| Formula | Symmetry | System | lab value | Functional | Remark | Compression modulus [GPa] |
|---|---|---|---|---|---|---|
| YSc2In2N5 | Imm2 | - | - | DFT (PBEsol) | - | 187 |
| SC16 GaAs | Pa-3 | - | GaAs (cubic, F-43m): bulk modulus = 75 GPa | GFN1-xTB (tight binding) | - | 54 |
| MgCdZnO3 | P-3m1 | P-3m1 atomic arrangement with 33% mixed pairs | - | SevenNet-l3i5 (machine-learned potential) | - | 149 |
| Al4Sb2AsP | P-42m | - | - | PET-MAD-S 1.6 (machine-learned potential) | - | 60 |
| NbAs | Fm-3m | - | NbAs (tetragonal, I41md): bulk modulus = 180 GPa (high-pressure XRD) | DFT (r2SCAN) | - | 154 |
| GaAlP2 | P-4m2 | - | - | GFN1-xTB (tight binding) | - | 70 |
| LaIn2N3 | P-3m1 | lattice fixed to that of LaSc2N3 | - | DFT (PBEsol) | - | 210 |
| LuGa2AlO6 | R3 | - | - | MACE-MPA-0+D3(BJ) (machine-learned potential) | - | 188 |
| In4PAs2Sb | Amm2 | - | - | SevenNet-l3i5+D3(BJ) (machine-learned potential) | - | 49 |
| bcc Nb | - | - | bulk modulus = 168 GPa (adiabatic) | DFT (LDA) | - | 192 |
| SnGe2SiO8 | C2 | - | - | DFT (PBEsol) | - | 14 |
| Li2LaPb | Fm-3m | - | - | PET-OMat-S (machine-learned potential) | - | 37 |
| Na2Ba6TaBiO12 | R-3 | - | - | MACE-MPA-0+D3(BJ) (machine-learned potential) | - | 82 |
| InAl3O6 | R32 | R3 atomic arrangement with 38% mixed pairs | - | MACE-MPA-0 (machine-learned potential) | - | 208 |
| alabandite (MnS) | - | - | bulk modulus = 72 GPa (alabandite, powder, isothermal, static compression) | SevenNet-l3i5 (machine-learned potential) | not the ground state | 50 |
| LuMn2AlAs | I4mm | - | - | SevenNet-0 (machine-learned potential) | - | 92 |
| LaIn3 | Pm-3m | - | - | CHGNet 0.3.0 (machine-learned potential) | - | 45 |
| MgZnAl4O8 | Cm | - | - | rigid-ion Morse (force field) | - | 215 |
| AuCuGa2O4 | P-6m2 | - | - | MACE-MPA-0 (machine-learned potential) | - | 127 |
| Co3Au | Pm-3m | - | - | DFT (PBEsol) | - | 213 |
| α-quartz SiO2 | - | - | bulk modulus = 36.6 GPa (quartz) | non-SCC DFTB (tight binding) | - | 24 |
| Al3PAs2 | C222_1 | - | - | PET-OMat-S (machine-learned potential) | - | 72 |
| Li7BiO6 | R3 | lattice fixed to that of Li7NbO6 | - | PET-OMAD-S (machine-learned potential) | - | 110 |
| PdPt3 | Pmmm | - | - | EAM (force field) | - | 282 |
| Fe3Co2Pd5 | C2/m | - | - | SevenNet-l3i5 (machine-learned potential) | - | 171 |
| Ru2NiSi6 | I4/mmm | - | - | PET-OMat-S (machine-learned potential) | - | 164 |
| PbGeSSe | Pmc21 | - | - | MACE-MPA-0 (machine-learned potential) | - | 27 |
| NiPd2Zn | P4/mmm | - | - | DFT (PBEsol) | - | 185 |
| MoCo2Al | P4/mmm | lattice fixed to that of TiCo2Al | - | DFT (r2SCAN) | - | 242 |
| MnZn3 | Pm-3m | - | - | DFT (PBE) | not the ground state | 90 |
| Cs2Ge2Cl3Br3 | Cm | - | - | SevenNet-0 (machine-learned potential) | - | 7 |
| SrCaHf2O6 | Fm-3m | - | - | MACE-MPA-0 (machine-learned potential) | - | 167 |